{"formula": "ZnTe", "xc": "HSE", "calculated min. direct gap [eV]": 2.32, "calculated Eg (with SOC) [eV]": 2.01, "expt.": "band gap = 2.2 eV (approximate), band gap = 2.25 eV (zinc blende)"}
{"formula": "Ga2CuSe3I", "sg": "No. 8", "xc": "HSE", "calculated min. direct gap [eV]": 1.62}
{"formula": "ZnKAs", "sg": "No. 187", "xc": "r2SCAN+rVV10", "calculated min. direct gap [eV]": 0.86}
{"formula": "AlCsTe2", "sg": "No. 15", "xc": "HSE", "calculated min. direct gap [eV]": 3.10, "calculated Eg (with SOC) [eV]": 2.76}
{"formula": "Al(CN2)F", "sg": "Pmmm", "xc": "HSE", "calculated min. direct gap [eV]": 3.31, "D_calc [g cm⁻³]": 2.59, "energy relative to the most stable decomposition products [meV atom⁻¹]": 121}
{"formula": "α-GeSe", "xc": "HSE", "calculated min. direct gap [eV]": 1.38, "expt.": "smallest direct gap = 1.15 eV (single crystal, room-temperature absorption)"}
{"formula": "TiLa2O4S", "sg": "No. 44", "xc": "r²SCAN", "calculated min. direct gap [eV]": 3.11}
{"formula": "Lu2CI2", "sg": "No. 164", "xc": "r2SCAN+D4", "calculated min. direct gap [eV]": 1.34}
{"formula": "ThLiCsTe3", "sg": "No. 63", "xc": "HSE", "calculated min. direct gap [eV]": 2.41}
{"formula": "PbHgBr3", "sg": "C2/m", "xc": "HSE", "calculated min. direct gap [eV]": 2.61}
{"formula": "TaNaO3", "sg": "No. 160", "xc": "r²SCAN", "calculated min. direct gap [eV]": 3.74, "expt.": "TaNaO3 (perovskite, Pnma): band gap = 3.96 eV"}
{"formula": "GeBr·H2O", "sg": "No. 8", "xc": "HSE", "calculated min. direct gap [eV]": 0.72}